First-principles data

[DFT-PBE] alpha-ScHO2 (Pnma): calculated Eg (direct) = 4.628 eV
[DFT-HSE06] ε-InSe (P-6m2), two-dimensional crystal, 2 layers: calculated Eg (direct) = 1.828 eV; vs observed: InSe (P-6m2): optical gap = 1.9 eV (film, 2 layers, 300 K, photoluminescence)
[DFT-PBE] bronze-phase TiO₂, (001) slab, 12.5 Å film: calculated Eg (direct) = 2.796 eV; vs observed: bulk TiO2 (anatase, I41/amd): smallest direct gap = 3.5 eV
[HSE06@PBE] MgO (Fm-3m), (110) surface, 14.9 Å film: calculated Eg (direct) = 3.733 eV; vs observed: bulk MgO (Fm-3m): band gap = 7.7 eV (direct, optical)
[PBE0@PBE] ZrO2, (100) film, about 8 Å thick, with S for the outermost O: calculated Eg (direct) = 3.868 eV
[DFT-PBEsol] monoclinic ordered Hf₀.₅Ti₀.₅O₂ (C2), (100) slab, 4.8 Å film: calculated Eg (direct) = 3.942 eV
[HSE06@PBE] monoclinic ordered In₀.₅Ga₀.₅Se₀.₅Te₀.₅ (C2), (100) slab, 12.7 Å film: calculated Eg (direct) = 1.456 eV
[PBE+D2] InGaS2 (R3m), sheet, 2 layers: calculated Eg (direct) = 1.469 eV
[PBE0@PBE] tetragonal scheelite KO₄I, (001) slab, 13.0 Å film: calculated Eg (direct) = 5.296 eV
[HSE06@PBE] tetragonal InAl₂P₃ (I-4m2), (100) slab, 7.9 Å film: calculated Eg (direct) = 2.493 eV
[DFT-HSE06] rock-salt PbSe (Fm-3m), (110) surface, 13.2 Å film: calculated Eg (direct) = 1.515 eV; vs observed: bulk PbSe (rocksalt, Fm-3m): smallest direct gap = 0.29 eV (300 K)
[r2SCAN+D3(BJ)] LiI, film, in (110) orientation,, about 10 Å thick: calculated Eg (direct) = 4.258 eV
[DFT-PBE] trigonal WSi₃C₄ (P3m1), (11-20) slab, 6.2 Å film (remark: doubtful: the gap is so narrow that the bands may be crossed or inverted): calculated Eg (direct) = 0.122 eV
[DFT-PBEsol] ordered Hf₀.₅Zr₀.₅O₂, film, in (001) orientation,, about 8 Å thick ({101} on the underlying tetragonal axes), with Se for the outermost O: calculated Eg (direct) = 1.490 eV
[DFT-r2SCAN] LiNbO₃, film, in (10-11) orientation,, about 9 Å thick: calculated Eg (direct) = 4.230 eV
[PBE+D3(BJ)] monoclinic AuCuIn₂O₄ (C2/m), (010) slab, 8.3 Å film (remark: doubtful: the gap is so narrow that the bands may be crossed or inverted): calculated Eg (direct) = 0.064 eV
[revPBE+D3(BJ)] zinc-blende ZnSe: calculated Eg (direct) = 1.488 eV; vs observed: band gap = 2.7 eV (bulk)
[PBE+D3(BJ)] rock-salt LiCl (Fm-3m), (001) surface, 5.1 Å film: calculated Eg (direct) = 6.581 eV; vs observed: bulk LiCl (rock salt, Fm-3m): band gap = 9.4 eV (mostly low-temperature values)
[DFT (LDA)] tetragonal NaLaS₂ (I4₁/amd): calculated Eg (direct) = 2.298 eV
[HSE06@PBE] tetragonal Li₃AgCl₃Br (I4mm), (100) slab, 12.9 Å film: calculated Eg (direct) = 4.888 eV
[HSEsol] zinc-blende InP (F-43m), (110) slab, 12.6 Å film: calculated Eg (direct) = 1.673 eV; vs observed: bulk InP (F-43m): band gap = 1.42 eV
[PBE0@PBE] 4H-SnS₂ (P6₃mc), two-dimensional crystal, 3 layers: calculated Eg (direct) = 3.091 eV; vs observed: bulk SnS2 (P-3m1): smallest direct gap = 2.88 eV (optical measurement)
[PBE0@PBE] monoclinic BiSb₃Se₂Te₄ (Cm) (remark: doubtful: the step to a band edge, which was taken from another method's bands, may not hold here): calculated Eg (direct) = 0.261 eV
[DFT-PBE] InGaS3 (R32), (10-10) surface, 7.4 Å film: calculated Eg (direct) = 1.350 eV; vs observed: bulk InGaS3 (P61): band gap = 2.73 eV (imaging spectroscopic ellipsometry)